Computed values

monoclinic GaAuGeSe4 in C2 was studied in HSE06, where its unit-cell edge length a equals 8.111 angstrom, its cell length b equals 10.70 angstrom, its unit-cell edge length c equals 5.735 angstrom, its mass density equals 6.187 g/cm3, its mean nearest-neighbor separation equals 2.421 angstrom and its mean interatomic distance between gallium and its 4 nearest neighbouring atoms equals 2.435 angstrom. A P atom occupying a N lattice site (P_N) in trigonal In2V4CN in P-3m1 (on 1 of 4 sublattice sites) was studied in PBEsol+DMFT, where its long-time d-shell moment in the paramagnet (maximum over sites) equals 0.347 μ_B and its largest instantaneous d-shell moment m_inst equals 1.883 μ_B. The (110) surface of MgIr4 in I4/m (8.6 Å film) was studied in HSEsol (remark: doubtful: it includes the strain energy of another functional's geometry), where its surface energy σ equals 3.60 J/m^2. A N atom occupying a S lattice site (NS) (site 2 of 3) in trigonal Zr2TiS6 (zirconium titanium sulfide) in P-3m1 (on 1 of 24 sublattice sites) was studied in vdW-DF2 (remark: doubtful), where its substitutional energy equals 1.63 eV. tetragonal CsTl2NbTe4 (cesium thallium niobium telluride) in I-42m was studied in PBEsol, where its Debye temperature from elastic constants equals 96.76 K. Within r²SCAN+SOC, a Br atom occupying a Se lattice site (BrSe) (next to 2 Cu and 2 Rh) in monoclinic Cu2RhSe4 (copper rhodium selenide) in P2/m (on 1 of 16 sublattice sites) (remark: doubtful: it includes the strain energy of another functional's geometry) is found to have a substitutional energy of -0.28 eV. Within MACE-MPA-0 (machine-learned potential), the neutral Ag vacancy (VAg) in rhombohedral intermetallic Ag2Al3 in R-3m (in the aluminum-rich limit, using a cell of 35 atoms) is found to have an energy of formation of 0.50 eV. Cu substituting for Mn in MnAl6 in Cmcm (1 in 4) was studied in PBEsol, where its N(E) within ~0.4 eV of EF equals 0.360 states/eV per atom. Within rVV10, ReSeTe in P-1 is found to have a frequency of the lowest Γ-point optical mode (negative values denote imaginary frequencies) of 92.96 1/cm. Within SevenNet-0+D3(BJ) (machine-learned potential), a Cl atom occupying a Te lattice site (ClTe) (site 7 of 8) in triclinic ordered Cd0.375Zn0.625Te in P1 (on 1 of 16 sublattice sites) is found to have a substitutional energy of -0.92 eV. Within PBEsol, YbMn2Ge2 in I4/mmm is found to have a near-EF spin polarization of -21.60 % and a max. atomic spin moment ms of 2.013 μ_B. As measured, it has an ordered moment of 3.03 μB (for Mn, at 10 K, by neutron diffraction, on a powder). A (10-10) film of Zr3CoNi2Al3 (about 12 Å thick (on the ordered crystal's own axes), with Fe for the outermost Ni) was studied in PBEsol, where its calculated Eg equals 0.00 eV. Within LDA, the neutral Cu vacancy (VCu) (site 1 of 2) in monoclinic intermetallic CaMg6Cu6 in C2/m (26-atom host supercell, chemical potentials taken from the elemental phases) (remark: doubtful: it includes the strain energy of another functional's geometry) is found to have an energy of formation of 1.19 eV. The (100) surface of LaIr2SnSb in P4/nmm (4.4 Å film) was studied in rev-vdW-DF2, where its calculated Eg equals 0.00 eV. Within r2SCAN, a neutral N interstitial in Hf3CrAl2C2 in P3m1 (32-atom cell, from the pure elements) is found to have an energy of formation of -1.74 eV. rhombohedral MoTiS3Se in R3m was studied in rev-vdW-DF2, where its N(E) within ~0.4 eV of EF equals 0.351 states/eV per atom.